DFT results

- Al₈As₄GaInP₆ [Pm], +1.5% biaxial strain in the (001) plane: GGA-PBEsol volume 22 Å³/atom
- FeSi2 [Cmce]: HSE volume 12 Å³/atom [observed: volume = 12.54 Å³/atom (diffraction)]
- HoNi₃B₂ (holmium nickel boride) [P6/mmm]: LDA+U (remark: not the ground state) volume 11 Å³/atom
- Ti₃CrSi₄ (titanium chromium silicide) [R3̄m]: GGA-PBEsol volume 14 Å³/atom
- Br₄C₄S₃ [P1̄]: rVV10 volume 22 Å³/atom
- Ca-Au-In compound CaAuIn [Pnma]: r²SCAN volume 24 Å³/atom [observed: volume = 23.72 Å³/atom (diffraction)]
- Co₂OS [Pmmn]: r²SCAN volume 10 Å³/atom
- Fe-Co-Al compound FeCoAl [I4mm]: WC volume 12 Å³/atom